Simulation summary

## MnAg3 (P4/mmm)
GGA-PBEsol results
volume: 16.3 Å³ per atom

## Mn5B2 (No. 15), uniaxial strain ε = +1% along [010]
CHGNet 0.3.0 (machine-learned potential) results
volume: 9.3 Å³ per atom

## Mn3Si (Fm-3m), +0.5% uniaxial strain along [111]
MACE-MPA-0 (machine-learned potential) results
volume: 10.9 Å³ per atom
experiment: unstrained Mn3Si (Fm-3m): volume 11.71 Å³/atom (diffraction)

## stibnite Sb2S3 (Pnma)
r2SCAN+D3(BJ) results
volume: 24.5 Å³ per atom
experiment: volume 24.41 Å³/atom (diffraction)

## Fe2Mn3Pt2Ni (No. 25), (001) plane strained biaxially by +1.5%
GGA-PBEsol results
volume: 12.3 Å³ per atom

## CrPt6Sb (P4/mmm)
MACE-MPA-0 (machine-learned potential) results
volume: 16.1 Å³ per atom

## Cd5Hg2Te7 (No. 160)
SevenNet-l3i5 (machine-learned potential) results
volume: 36.6 Å³ per atom

## Cu2HgPbSe2Te2 (C2), -1% uniaxial strain along [001]
GGA-PBEsol results
volume: 27.5 Å³ per atom

## C6H8N10O10 (No. 2)
rVV10 results
remark: doubtful: the cell isn't fully relaxed
volume: 10.0 Å³ per atom
experiment: volume 10.11 Å³/atom (173 K, diffraction)

## Ba2Ni4Sn3Bi (No. 115)
HISS results
volume: 22.3 Å³ per atom

## AgYIn2I6 (No. 146)
r2SCAN meta-GGA results
volume: 41.5 Å³ per atom

## SnC (No. 156)
PET-OMat-S (machine-learned potential) results
volume: 16.4 Å³ per atom

## HfZr2S5Te (No. 1), (001) plane strained biaxially by +2%
r2SCAN+D3(BJ) results
volume: 25.2 Å³ per atom

## SnMoSe4 (No. 8)
r2SCAN+rVV10 results
volume: 23.4 Å³ per atom

## Ti3Co4Cu (R-3m)
HSE06 hybrid DFT results
volume: 12.1 Å³ per atom

## Zr3InN (No. 221), uniaxial strain ε = -1% along [001]
AM05 results
volume: 18.0 Å³ per atom

## Ba2ZrTiN4 (No. 99)
GGA-PBEsol results
volume: 16.7 Å³ per atom

## La4Co2ZnCd2 (No. 6)
MACE-MPA-0 (machine-learned potential) results
volume: 25.3 Å³ per atom

## BaNbB4 (P6/mmm)
DFT-LDA results
volume: 11.5 Å³ per atom

## stannite-type Cu2ZnGeSe4
r2SCAN+rVV10 results
volume: 21.5 Å³ per atom
experiment: volume 21.73 Å³/atom (diffraction)

## ilmenite-type MgSnO3
r2SCAN meta-GGA results
volume: 11.3 Å³ per atom

## cubic perovskite SrTaO3
r2SCAN meta-GGA results
volume: 13.1 Å³ per atom

## CoAl2SO8 (Cmmm), -0.8% biaxial strain in the (001) plane
PET-OMat-S (machine-learned potential) results
volume: 8.6 Å³ per atom

## Zr2TiPd2Ni2As4 (No. 6), (001) plane strained biaxially by +1.5%
r2SCAN meta-GGA results
volume: 16.9 Å³ per atom

## L12 PdCu3, uniaxial strain ε = +1% along [001]
EAM (force field) results
volume: 12.7 Å³ per atom
experiment: unstrained PdCu3 (Pm-3m): volume 12.56 Å³/atom (diffraction)

## HfZrLiCuSn4 (No. 25)
PET-OMat-S (machine-learned potential) results
volume: 20.5 Å³ per atom

## HfRhGa (P-62m)
HSE06 hybrid DFT results
volume: 16.5 Å³ per atom

## Ag2Cd2InGa (No. 6), (001) plane strained biaxially by +2.4%
HSE06 hybrid DFT results
remark: doubtful: it relaxed to a cell whose proportions differ from the given one's by over 8%
volume: 21.1 Å³ per atom

## CsBrCl2 (No. 194), (0001) plane strained biaxially by +3%
vdW-DF results
volume: 52.4 Å³ per atom

## LuTaO4 (No. 36)
GGA-PBEsol results
volume: 13.0 Å³ per atom
experiment: LuTaO4 (P2/c): volume 11.92 Å³/atom (diffraction)

## Pt9LiAg2 (No. 164), (0001) plane strained biaxially by +0.8%
SevenNet-0 (machine-learned potential) results
volume: 15.8 Å³ per atom

## Ga2GeN (No. 194), under an applied pressure of 12 GPa
PET-OMat-S (machine-learned potential) results
volume: 13.2 Å³ per atom